Computed values

PBEsol gives bismuth niobate in #36 (+2% [010] uniaxial strain) a volume of 14 Å³/atom. Experiment gives unstrained BiNbO4 (P-1) a volume of 13.55 Å³/atom (diffraction). HSE06 predicts that Ga₃AlBSb₅ in #160 (+3% biaxial strain parallel to (0001)) has a volume of 28 Å³/atom. HISS gives ordered HfCo₂Mg₀.₅Zn₀.₅ in #38 a volume of 14 Å³/atom. r²SCAN gives La4Sc4Ge4CN in Cmmm (+1.6% uniaxial strain along [100]) a volume of 23 Å³/atom. PET-MAD-S 1.6 (machine-learned potential) predicts that Pt in Fm-3m has a volume of 15 Å³/atom. When it is measured, the volume is 15.09 Å³/atom (diffraction). LDA predicts that tetragonal urea (CH₄N₂O) (at 6 GPa) has a volume of 7 Å³/atom. Experimentally, CH4N2O (P-421m) at ambient pressure has a volume of 9.11 Å³/atom (293 K, diffraction). PBEsol predicts that ZnGaAlS₄ in #82 (-1.2% biaxial strain parallel to (001)) has a volume of 20 Å³/atom. PET-OMat-S (machine-learned potential) predicts that LaRhPdSbAs in #129 (-3% biaxial strain parallel to (001)) has a volume of 20 Å³/atom.